{"compound": "monoclinic Al₂GaInP₄", "space_group": "Pm", "method": "PBE", "average volume per atom [A^3/atom]": 22.2}
{"compound": "Ta2PbSiGe4", "space_group": "P-42m", "method": "PBE", "average volume per atom [A^3/atom]": 26.7}
{"compound": "hexagonal BiRb₃", "space_group": "P6₃/mmc", "method": "PBE", "average volume per atom [A^3/atom]": 53.6}
{"compound": "rhombohedral BiSbI₆", "space_group": "R3", "method": "MACE-MPA-0+D3(BJ) (machine-learned potential)", "average volume per atom [A^3/atom]": 40.8}
{"compound": "fcc Rh", "method": "PBE", "average volume per atom [A^3/atom]": 14.2, "observed": "volume 13.75 Å³/atom (diffraction)"}
{"compound": "trigonal Al₃Ir₂Co", "space_group": "P-3m1", "method": "MACE-MPA-0 (machine-learned potential)", "average volume per atom [A^3/atom]": 13.1}
{"compound": "HfSi", "space_group": "P63/mmc", "method": "PW91", "average volume per atom [A^3/atom]": 20.1, "observed": "HfSi (Pnma): volume 16.97 Å³/atom (diffraction)"}
{"compound": "cubic In₄SbP₃", "space_group": "P-43m", "method": "PET-MAD-S 1.6 (machine-learned potential)", "average volume per atom [A^3/atom]": 27.8}
{"compound": "cubic Zn₄Se₃S", "space_group": "P-43m", "method": "PBE", "average volume per atom [A^3/atom]": 22.7}
{"compound": "ZnTe", "space_group": "F-43m", "method": "MACE-MPA-0 (machine-learned potential)", "average volume per atom [A^3/atom]": 29.9, "observed": "volume 28.22 Å³/atom (diffraction)"}
{"compound": "TiGe2O6", "space_group": "C2", "method": "PBE", "average volume per atom [A^3/atom]": 16.1}
{"compound": "tetragonal BaO₂", "space_group": "I4/mmm", "method": "r2SCAN+rVV10", "average volume per atom [A^3/atom]": 16.7, "observed": "volume 16.52 Å³/atom (diffraction)"}
{"compound": "zinc-blende GaP", "method": "PET-MAD-S 1.6 (machine-learned potential)", "average volume per atom [A^3/atom]": 20.2, "observed": "volume 20.24 Å³/atom (diffraction)"}
{"compound": "trigonal Sn₃RbCs₂I₉", "space_group": "P-3m1", "method": "r2SCAN", "average volume per atom [A^3/atom]": 48.1}
{"compound": "monoclinic Cd₃S₂Te", "space_group": "C2/m", "method": "PET-MAD-S 1.6 (machine-learned potential)", "average volume per atom [A^3/atom]": 22.9}
{"compound": "trigonal GaCuPtAs", "space_group": "P3m1", "method": "MACE-MPA-0 (machine-learned potential)", "average volume per atom [A^3/atom]": 17.0}
{"compound": "rhombohedral Pb₂RbCs₇Cl₁₂", "space_group": "R32", "method": "PBE", "average volume per atom [A^3/atom]": 39.6}
{"compound": "rhombohedral GeCr₂SiTe₆", "space_group": "R3", "method": "PBE+D3(BJ)", "average volume per atom [A^3/atom]": 26.4}
{"compound": "cubic In₄HgMgS₈", "space_group": "F-43m", "method": "PBEsol", "average volume per atom [A^3/atom]": 22.6}
{"compound": "orthorhombic WHfO₄", "space_group": "F222", "method": "PBEsol", "average volume per atom [A^3/atom]": 12.3}
{"compound": "Cd3ZnS4", "space_group": "P-43m", "method": "PET-MAD-S 1.6+D3(BJ) (machine-learned potential)", "average volume per atom [A^3/atom]": 23.4}
{"compound": "monoclinic KSbS₂", "space_group": "C2/c", "method": "PBEsol", "average volume per atom [A^3/atom]": 28.6}
{"compound": "rhombohedral Al₂InYO₆", "space_group": "R32", "method": "r2SCAN", "average volume per atom [A^3/atom]": 10.1}
{"compound": "face-centered cubic Ag", "method": "EAM (force field)", "average volume per atom [A^3/atom]": 17.1, "observed": "volume 16.87 Å³/atom (diffraction)"}
{"compound": "rhombohedral AlGaO₃", "space_group": "R3c", "method": "PET-OMAD-S (machine-learned potential)", "average volume per atom [A^3/atom]": 9.1}
{"compound": "monoclinic TiHfO₄", "space_group": "C2/m", "method": "PBEsol", "average volume per atom [A^3/atom]": 12.6}
{"compound": "hexagonal CoHfB", "space_group": "P-62m", "method": "LDA", "average volume per atom [A^3/atom]": 11.2}
{"compound": "cubic CeB₆", "space_group": "Pm-3m", "method": "PET-OMat-S (machine-learned potential)", "average volume per atom [A^3/atom]": 10.0, "observed": "volume 10.16 Å³/atom (338 K, diffraction)"}
{"compound": "monoclinic Ag₄GeCS₆", "space_group": "Cm", "method": "r2SCAN", "average volume per atom [A^3/atom]": 22.5}
{"compound": "Hf4CN3", "space_group": "Pm-3m", "method": "SevenNet-0 (machine-learned potential)", "average volume per atom [A^3/atom]": 11.9}
{"compound": "tetragonal Sr₂SeS", "space_group": "P4/mmm", "method": "MACE-MPA-0+D3(BJ) (machine-learned potential)", "average volume per atom [A^3/atom]": 28.5}
{"compound": "Janus SnSSe", "space_group": "P3m1", "method": "PBE+D3(BJ)", "average volume per atom [A^3/atom]": 24.0}